At the r²SCAN+rVV10 level, BeCrO3H [No. 164] shows a net spin moment of 0.00 μB/atom. According to r²SCAN+U, ordered ZrMoI2.5Cl4.5 [No. 1] has a ρ of 3.17 g cm⁻³. According to r2SCAN, Ba2Fe2O3S2 [No. 167] has a heat of formation of -2.05 eV per atom. At the r²SCAN+rVV10 level, K2Zn3SiAs4 [No. 21] shows an atomic volume of 22.8 Å^3/atom. At the r2SCAN level, CsAs2F7 [No. 12] shows an atomic volume of 18.5 Å^3/atom. At the r2SCAN level, K2PdTe [No. 63] shows a ρ of 4.14 g cm⁻³, a decomposition energy ΔEd (compound minus competing phases) of 100 meV/atom and a crystal binding energy relative to isolated atoms of 2.84 eV per atom. According to r²SCAN+rVV10, ordered CoI1.5Cl0.5 [No. 142] has a calculated band gap of 1.60 eV. Measurements on PbFeO(BO3) (Pnma) find a volume of 12.43 Å³/atom (diffraction). At the r²SCAN+U level, PbFeO(BO3) [No. 62] shows an atomic volume of 12.7 Å^3/atom. At the r2SCAN level, ZrVH4 [No. 123] shows a largest local moment of 1.43 μB, a net magnetization of 0.47 T, an unsigned degree of spin polarisation at EF of 1 % and a min(E_non-FM) − EFM of 83.2 meV per magnetic atom. At the r2SCAN level, LuScS3 [No. 62] shows a G-modulus of 40 GPa and a Young's modulus E of 102 GPa. When Pb3(PO4)2 (low-temperature monoclinic, C2/c) is measured, the density is 7.38 g/cm³ (single crystal, directly measured density). At the PBE level, rhombohedral Pb3(PO4)2 [R-3m] shows a ρ of 7.28 g cm⁻³, a decomposition energy ΔEd (compound minus competing phases) of 36 meV/atom and a crystal binding energy relative to isolated atoms of 4.99 eV per atom. According to r2SCAN, ferroelectric RDP has a G-modulus of 13 GPa and a Young's modulus E of 35 GPa. According to r2SCAN, MgPH2Br [P2221] has a calculated minimum direct band gap of 3.83 eV. According to r²SCAN+rVV10, Li2MnI4 [No. 121] has a largest local moment of 4.44 μB, a net magnetization of 0.00 T and a min(E_non-FM) − EFM of -1 meV per magnetic atom. At the HSE06+D3 level, K2LaBiSe4 [No. 10] shows a heat of formation of -1.49 eV per atom. According to scattering in proportion to the density of states in r²SCAN with spin-orbit coupling, NaCuSe [No. 129] (temperature: 300, doping: 20) has a S (n-type, 10²⁰ cm⁻³, 300 K, τ ∝ 1/DOS) of -6 μV K⁻¹ and a thermoelectric power for 10²⁰ holes/cm³ at 300 K in the DOS scattering model of 84 μV K⁻¹. At the r2SCAN level, ScHfMoReC4 [P3m1] shows an atomic volume of 11.0 Å^3/atom. At the PBE level, Ta5W3Mo4N4 [No. 99] shows a ρ of 14.58 g cm⁻³, a decomposition energy ΔEd (compound minus competing phases) of 17 meV/atom, a crystal binding energy relative to isolated atoms of 7.59 eV per atom and an electronic DOS g(EF) of 0.29 per eV per atom. At the r2SCAN level, zinc difluoride [No. 205] shows a net spin moment of 0.00 μB/atom. At the PBE+U level, Ni7O8 [No. 225] shows a static k value of 11.4. At the r²SCAN+rVV10 level, Rb2LiSb [No. 225] (NM calculation) shows a ρ of 3.18 g cm⁻³ and a crystal binding energy relative to isolated atoms of 1.76 eV per atom. According to r²SCAN+U, RbCuCoF7 [No. 74] has an atomic volume of 14.4 Å^3/atom. At the r2SCAN level, potassium germyl [No. 62] shows a net Bader charge of hydrogen of -0.46 e. At the r²SCAN+D4 level, SbSeOF7 [No. 2] shows an atomic volume of 17.3 Å^3/atom. According to r²SCAN+rVV10, sodium hexachloroniobate [No. 146] has a calculated difference between the minimum direct gap and the fundamental band gap of the freestanding monolayer of 0.01 eV, a single-layer E_vac − E_VBM (E_vac − EF for a metal) of 8.28 eV, a vacuum level difference across the freestanding monolayer of 0.00 eV, a calculated band gap increase from bulk to freestanding monolayer of 0.12 eV and an isolated-layer net areal moment density m/A of 0 μB per nm². At the r2SCAN level, LuIn4 [No. 65] shows an atomic volume of 24.2 Å^3/atom. According to r2SCAN, Ra2MgTeO6 [No. 225] has a ρ of 8.20 g cm⁻³, a decomposition energy ΔEd (compound minus competing phases) of -47 meV/atom and a crystal binding energy relative to isolated atoms of 4.81 eV per atom. According to r2SCAN, Pb2MgF6 [No. 147] has a ρ of 7.59 g cm⁻³, a decomposition energy ΔEd (compound minus competing phases) of 38 meV/atom and a crystal binding energy relative to isolated atoms of 4.35 eV per atom. According to r²SCAN+U, MnRuO4 [No. 88] has a maximum altermagnetic spin splitting of 0.51 eV, a mean altermagnetic spin-splitting energy ⟨ΔE⟩ of 0.094 eV and an E(lowest non-altermagnetic order) − E(lowest altermagnetic order) of 4.9 meV per magnetic atom. According to r²SCAN linear response, Monte Carlo, CsMgFeTe3 [Cmcm] (transition: Néel) has a T_N (linear response) of 287 K. According to r²SCAN+U+rVV10, SrCaFe2O4 [I-42m] has a heat of formation of -2.34 eV per atom. According to r²SCAN+U, KPdCrF6 [Imma] has a calculated minimum direct band gap of 2.12 eV.